Calculated properties

Formula & Symmetry & System & measured & Functional & Remark & Result \\
\hline
monoclinic TaCl3 & C2/m & - & - & PBE0 & - & calculated direct gap Eg^dir 2.16 eV \\
C15 ZrV2 & - & - & - & HSE06+D3 & - & enthalpy of formation 0.01 eV/atom \\
cubic ZnS2 & Pa-3 & - & a = 5.954 Å & revPBE+D3 & - & a-axis lattice constant 5.873 Å \\
orthorhombic Pd(IO3)2 & Pbca & - & volume 14.76 Å³/atom (293 K, diffraction) & r2SCAN+rVV10 & - & volume per atom 14.4 Å³ per atom \\
tetragonal RbPb2Br5 & I4/mcm & geometry: r2SCAN-rVV10 & optical gap 3.36 eV (tetragonal (NH4)Pb2Br5 type, powder, 300 K, diffuse reflectance UV-Vis) & PBE0 & - & calculated direct gap Eg^dir 4.64 eV \\
thortveitite-type Mn2P2O7 & - & - & volume 11.45 Å³/atom (diffraction) & HSEsol & - & volume per atom 11.2 Å³ per atom \\
KPb2Cl5 & P21/c & - & - & r2SCAN+D4 & it relaxed far from the starting structure; the highest of several in any direction & zone-centre longitudinal optic mode frequency 229 1/cm \\
Ti3SiC2 MAX phase & - & - & a = 3.07, c = 17.67 Å & PBE+D3 & - & a-axis lattice constant 3.037 Å; c-axis lattice parameter 17.528 Å \\
tetragonal LiOH & P4/nmm & - & a = 3.549, c = 4.334 Å (tetragonal, single crystal, single-crystal neutron diffraction) & DFT (PBEsol) & - & a-axis lattice constant 3.520 Å; c-axis lattice parameter 4.288 Å \\
full-Heusler Co2MnSn & - & - & formation enthalpy -0.1617 eV/atom (powder, 298 K, high-temperature direct synthesis calorimetry) & HSE06, corrected for spin-orbit coupling & - & enthalpy of formation -0.15 eV/atom \\
rock-salt KI & - & - & band gap 6.0 eV (rocksalt) & r2SCAN0 & - & calculated VBM–CBM gap 5.96 eV \\
CuAl2-type FeGe2 & - & - & ordered moment 1 μB (for Fe, 4.2 K, approximate) & PBE0 & - & Fe spin moment 2.65 Bohr magnetons \\
diamond cubic Si & - & - & bulk modulus 98 GPa (isothermal) & HSEsol & - & compression modulus 101 GPa \\
wittichenite BiCu3S3 & - & - & a = 6.716, b = 7.723, c = 10.395 Å (diffraction, on the paper's own axes) & vdW-DF3-opt2 & - & a-axis lattice constant 6.560 Å; b lattice parameter 7.480 Å; c-axis lattice parameter 10.608 Å \\
cristobalite-type BPO4 & I-4 & on the r2SCAN structure & - & evGW0 & - & calculated direct gap Eg^dir 11.91 eV \\
hexagonal GaS & - & - & Debye temperature 215 K (hexagonal) & rev-vdW-DF2 & - & longitudinal wave velocity vl 4.01 km s⁻¹; vT 2.36 km s⁻¹; Debye temperature θD 256 K \\
CsCl-type TlBr & - & - & electronic permittivity 5.41 (CsCl type) & r2SCAN+rVV10 & - & high-frequency dielectric constant 5.73 \\
cubic Cu3N & - & - & Cu3N (cubic anti-ReO3, Pm-3m): highest zone-centre phonon 629.1 cm⁻¹ (film, FTIR reflectivity and transmissivity) & PBE+D3 & without LO-TO splitting & highest Γ-point phonon frequency 668 1/cm \\
rock-salt RbF & - & - & formation enthalpy -557.7 kJ/mol, or -2.89 eV/atom (298 K) & r2SCANh & - & enthalpy of formation -2.88 eV/atom \\
BeAlSiO4(OH) & P21/c & - & formation enthalpy -2.9169 eV/atom (euclase, 298 K) & DFT-LDA & - & enthalpy of formation -2.92 eV/atom \\
C14 GdRu2 & - & - & formation enthalpy -65.1 kJ/mol (powder, direct synthesis calorimetry) & r2SCAN meta-GGA & - & enthalpy of formation -0.26 eV/atom \\
hexagonal Na2O2 & P-62m & - & volume 12.40 Å³/atom (diffraction) & BEEF-vdW & - & volume per atom 13.0 Å³ per atom \\
orthorhombic CaSiN2 & Pbca & - & volume 12.11 Å³/atom (150 K, diffraction) & SCAN & - & volume per atom 12.0 Å³ per atom \\
Ti2AlC MAX phase & P63/mmc & - & - & r2SCAN+rVV10 & - & cohesive energy 6.12 eV/atom \\